HSE06@PBE run on TeO2 in P212121, (010) surface, 4.9 Å film finished: calculated band gap = 4.50 eV; vs experiment: bulk TeO2 (amorphous): optical gap 3.37 eV
DFT (r2SCAN) run on YSc2InN4 in I-4m2, #119, substitutional titanium on the scandium site (Ti_Sc) (site 2 of 2), doped with 25% titanium (remark: doubtful) finished: net spin moment of the cell = 0.299 μB, largest spin moment on one atom = 0.176 μB
PET-MAD-S 1.6 (machine-learned potential) run on In2GaPAs2(010) surface in Cm, #8, 8.3-Å-thick slab finished: surface energy = 0.63 J/m²
PBE+D3(BJ) run on Mo3ReS4Se4 in Pm, Br substituting for S (site 2 of 4), 12.5% Br finished: lattice constant a = 5.529 Å, lattice constant b = 3.208 Å, lattice constant c = 12.87 Å, mean distance from the doped site to its 3 nearest neighbours = 2.822 Å, change in volume per atom = 3.501 %
DFT (LDA) run on AgPd2AuSn2(10-10) surface in P-3m1, #164, 8.0-Å-thick slab (remark: doubtful: the cells may differ in a second way, such as a distortion that only some of them made, so their differences needn't come from the stated change) finished: work function = 4.78 eV
DFT-PBE run on cesium hexachlorotitanate (Cs2TiCl6) in Fm-3m, #225, (111) slab, 17.6-Å-thick slab finished: electron affinity = 4.28 eV
DFT-PBE run on Ta5NbC3N3 in Imm2, #44 finished: density of states within about 0.4 eV of the Fermi level = 0.327 states/eV per atom
PBE+D3(BJ) run on W4Se7Te in P3m1, Sb substituting for Se (site 2 of 7), 1 in 28 finished: substitution energy = 2.04 eV
rev-vdW-DF2 run on D022 tantalum trialuminide(100) surface, 7.7-Å-thick slab (remark: doubtful: it includes the strain energy of another functional's geometry) finished: surface energy = 2.18 J/m²
PBE+D3(BJ) run on zinc-blende AlP in F-43m, (110) surface, 7.8 Å film finished: surface energy = 1.15 J/m²
PW91 run on Li2MnO2 in P-3m1, (0001) surface, 20.9 Å film (remark: doubtful: it includes the strain energy of another functional's geometry) finished: surface energy = 0.47 J/m²
vdW-DF-cx run on SnSi3H, isolated sheet finished: electron affinity = 3.91 eV
DFT-PBE run on IrCoSi2 in Pmc21, (010) surface, 12.4 Å film finished: surface energy = 2.68 J/m²
DFT-PBEsol run on Al2Cu in Immm, #71 finished: density of states within about 0.4 eV of the Fermi level = 0.348 states/eV per atom
DFT (r2SCAN) run on Pb4SnS2Se3 in C2/m, #12 finished: calculated widest gap near the Fermi level = 0.422 eV, calculated gap between filled and empty levels = 0.422 eV
MACE-MPA-0 (machine-learned potential) run on chalcopyrite silver aluminum selenide in I-42d, #122, substitutional mercury on the aluminum site (Hg_Al), sublattice concentration 1/8 finished: substitution energy = 1.93 eV
DFT-PBE run on KO3Cl in Pnma, (100) surface, 6.9 Å film finished: calculated smallest direct gap = 5.611 eV; vs experiment: bulk KO3Cl (P21/m): band gap 8.0 eV (reflection and photoemission yield spectra)
WC run on W in Im-3m finished: density of states within about 0.4 eV of the Fermi level = 0.493 states/eV per atom
DFT-PBEsol run on SnSi2Ge3 in P3m1, #156, substitutional antimony on the tin site (Sb_Sn), sublattice concentration 1/4 finished: lattice constant a = 4.061 Å, lattice constant c = 9.968 Å, mean distance from the doped site to its 4 nearest neighbours = 2.633 Å, change in volume per atom = 0.307 %
DFT (r2SCAN) run on GaAl2N3 in P2, #3, substitutional carbon on the nitrogen site (C_N) (next to 2 Al and 2 Ga), sublattice concentration 1/12 finished: lattice constant a = 4.402 Å, lattice constant b = 4.402 Å, lattice constant c = 7.089 Å, mean distance from the doped site to its 4 nearest neighbours = 1.966 Å, change in volume per atom = 1.274 %
rigid-ion Morse (force field) run on titanium orthosilicate (TiSiO4) in I41md, #109 finished: volume = 9.4 Å³ per atom
DFT-PBE run on rubidium oxide (Rb2O) in R-3m, #166, (10-11) slab, 10.9-Å-thick slab finished: calculated smallest direct gap = 0.403 eV
PBE+D3(BJ) run on Si2CGe in R3m, (11-20) surface, 6.8 Å film finished: work function = 4.64 eV
PET-OMat-S (machine-learned potential) run on TiMoC in P3m1, #156 finished: volume = 12.7 Å³ per atom
DFT-PBEsol run on pyrite-type CdS2(001) surface, 6.3-Å-thick slab finished: ionization energy = 5.12 eV
DFT (LDA) run on Sn2Ge3Si3 in P3m1, #156, substitutional indium on the germanium site (In_Ge) (site 3 of 3), sublattice concentration 1/12 (remark: doubtful: it includes the strain energy of another functional's geometry) finished: substitution energy = 0.70 eV
PET-OMat-S (machine-learned potential) run on In2GaAs2Sb(11-20) surface in P3m1, #156, 4.3-Å-thick slab finished: surface energy = 0.30 J/m²
DFT (r2SCAN) run on NiAgAl2 in R3m, (11-20) surface, 8.6 Å film (remark: doubtful: it includes the strain energy of another functional's geometry) finished: surface energy = 1.21 J/m²
DFT-PBE run on MgSnAs2, (11-20) film, about 9 Å thick (on the ordered crystal's own axes) finished: electron affinity = 4.52 eV
DFT-PBE run on Mg2SnGeO6 in R3, #146 (remark: doubtful: it includes the strain energy of another functional's geometry) finished: formation energy = -2.03 eV per atom
MACE-MPA-0 (machine-learned potential) run on WMoN2(11-20) surface in P3m1, #156, 7.3-Å-thick slab finished: surface energy = 1.37 J/m²
DFT-PBE run on trigonal tellurium(0001) surface in P3221, #154, 15.9-Å-thick slab finished: surface energy = 0.35 J/m²